C₁₀H₈Br₂Cl₂N₂Pd (P1̄), at 2 gigapascals by r²SCAN+D3(BJ)-ATM => volume per atom 12.0 Å3/atom; vs experimental value: C10H8Br2Cl2N2Pd (P-1) at ambient pressure: volume = 14.00 Å³/atom (150 K, diffraction)